First-principles data

When rhombohedral BiI3 is calculated with HSE06+D3, the lattice parameter a is 7.411 Å and the length of lattice vector c is 20.302 Å. In the lab, BiI3 (R-3) shows a = 7.525, c = 20.703 Å (trigonal layered).
When LiGaS2 (space group Pna21) is calculated with HSE06, the lattice parameter a is 6.570 Å, the b-axis length is 7.872 Å and the length of lattice vector c is 6.238 Å. Experiment gives LiGaS2 (Pna21) a = 6.519, b = 7.872, c = 6.238 Å (diffraction, on the paper's own axes).